Compound; Space group; Case; expt.; Theory; Remark; Result
Pb2MgS2Se; Immm; -1.2% biaxial strain in the (001) plane; -; LDA; -; calculated energy gap 0.2 eV
MoW2O9; Cmmm; -0.8% biaxial strain in the (100) plane; -; PBE; doubtful: the gap is so narrow that the bands may be inverted; mh* (harmonic average over directions) 1.920 m_e
rock-salt VC; Fm-3m; -; shear modulus 157 GPa (298 K), Young's modulus 421.69 GPa (293 K); rVV10; -; "density of states within about 0.2 eV of the Fermi energy 0.598 states/eV per atom; mean Fermi speed 4.441 10⁵ m/s; G_VRH 201.9 GPa; Young's modulus (Voigt–Reuss–Hill average) 493.1 GPa; elastic tensor component C11 609.2 GPa; elastic tensor component C12 137.7 GPa"
Pd3Co5SiGe3; P3m1; -; -; MACE-MPA-0 (machine-learned potential); -; "G_VRH 25.34 GPa; Young's modulus (Voigt–Reuss–Hill average) 72.21 GPa; elastic tensor component C11 249.1 GPa; elastic tensor component C12 196.0 GPa; elastic tensor component C13 120.2 GPa; elastic tensor component C33 160.9 GPa"
LaZrBr2; -; sheet, +1.2% biaxial strain in its plane; -; PBE; -; "density of states within about 0.2 eV of the Fermi energy 1.183 states/eV per atom; strain energy Es 1.902 meV/atom; average in-plane stress σ2D (+ tensile, − compressive) 0.814 N/m"
SnGeRhVTe6; -; freestanding sheet, +4.8% biaxial strain in its plane; -; PBEsol+U; doubtful; ionisation energy 5.3 eV
wurtzite zinc telluride; P6_3mc; -; -; PBEsol; doubtful: it includes the strain energy of another functional's geometry; ΔE relative to the ZB phase 5.69 meV/atom
PbSi2C3; Imm2; -; -; PBEsol; without LO-TO splitting; highest optical phonon frequency at Γ 843 1/cm
rock-salt mercury telluride; -; -; -; r2SCAN; -; "density of states within about 0.2 eV of the Fermi energy 0.583 states/eV per atom; mean Fermi speed 7.730 10⁵ m/s"
SrHF; F-43m; -; -; HSE06; -; calculated energy gap 5.9 eV
In5Ag4Au3; Cm; -2.25% biaxial strain in the (010) plane; -; PBEsol; -; calculated energy gap 0.0 eV
FeCo; C2/m; +4.5% uniaxial strain along [010], other dimensions held; -; SevenNet-0 (machine-learned potential); -; "strain energy Es 21.58 meV/atom; uniaxial stress (tension positive) 13.17 GPa"
AgLiS; F-43m; -; -; PBE+D3(BJ); -; calculated minimum direct band gap 0.597 eV
beta-nickel(II) sulfide; -; -; volume 14.02 Å³/atom (diffraction); optB86b-vdW; -; average volume per atom 14 Å³ per atom
ordered InSe0.75S0.25; P3m1; -; -; PBE+D3(BJ); without LO-TO splitting; highest optical phonon frequency at Γ 260 1/cm
ordered NaTa0.5Nb0.5O3; R3; -; -; SevenNet-l3i5 (machine-learned potential); -; average volume per atom 13 Å³ per atom